Simulation summary

| Crystal | Symmetry | measured | Theory | Remark | Result |
|---|---|---|---|---|---|
| Ba3 Lu4 O9 | R32, No. 155 | Ba3 Lu4 O9 (R3): volume = 16.24 Å³/atom (diffraction) | GGA-PBE | - | volume 17 Å³/atom |
| Ag1 Cr1 P2 Se6 | P-31c, No. 163 | - | r²SCAN+rVV10 | the magnetic order is undecided | net moment 0.3 μB/atom |
| Ca1 F4 Pb1 | P4/mmm, No. 123 | - | r²SCAN | - | volume 15 Å³/atom |
| Te3 Y2 | Fddd, No. 70 | - | HSEsol | - | theoretical least direct gap 1.07 eV; density 5.49 g/cm³; energy above competing phases -83 meV/atom |
| O6 Sr1 Ta2 | P-31m, No. 162 | - | the Bethe-Salpeter equation (on r²SCAN's bands) | - | binding energy of the lowest singlet exciton by the Bethe-Salpeter equation 1.320 eV; height of the first bright exciton above the lowest singlet 144 meV; separation of the lowest singlet from the first that isn't dark 144 meV; total oscillator strength of the first bright exciton 0.30 per nm³; best-polarised oscillator strength of the first bright exciton 0.9 per nm³; height of the lowest singlet exciton above the lowest triplet 144.0 meV |
| Ca2 Fe1 O6 Zr1 | P21/c, No. 14 | - | r²SCAN+U | - | density 4.53 g/cm³; states at Fermi level 0.155 per eV per atom |
| cubic perovskite SrRuO3 | - | SrRuO3 (Pnma): ordered moment = 1.4 μB (for Ru, neutron powder diffraction); SrRuO3 (orthorhombic, Pnma): saturation magnetisation = 0.25 T (0 K) | r²SCAN | - | largest atomic moment 1.12 μB; magnetisation 0.39 T; size of the spin polarisation at Fermi level 65 % |
| hexagonal antiperovskite Ba3SbN | P63/mmc, No. 194 | - | HSE | - | energy of formation -0.9 eV/atom |
| Bi2 Cl3 O3 Y1 | P21/m, No. 11 | - | r²SCAN+rVV10 | - | net moment 0.0 μB/atom |
| Au3 Li1 Na4 O4 | Cm, No. 8 | - | r²SCANh | - | theoretical least direct gap 3.04 eV; density 6.38 g/cm³ |
| Mn1 O3 Pb1 | R-3, No. 148 | - | r²SCAN+U | - | volume 16 Å³/atom |
| Au2 F8 Pb1 | I4/m, No. 87 | - | HSE | - | energy of formation -1.5 eV/atom |
| As1 Cs2 K1 | P63/mmc, No. 194 | - | HSE | - | theoretical band gap 0.7 eV |
| Ir1 Li1 Pd1 Ti1 | F-43m, No. 216 | - | r²SCAN | - | density 10.63 g/cm³; energy above competing phases 29 meV/atom; cohesive energy 5.02 eV/atom; states at Fermi level 0.20 per eV per atom |
| Cl6 Cs2 Pd1 | I4/mmm, No. 139 | - | r²SCAN+rVV10 | - | density 3.84 g/cm³; cohesive energy 2.96 eV/atom |
| Cu3 H6 Ir1 | P6322, No. 182 | - | r²SCAN | - | net moment 0.0 μB/atom |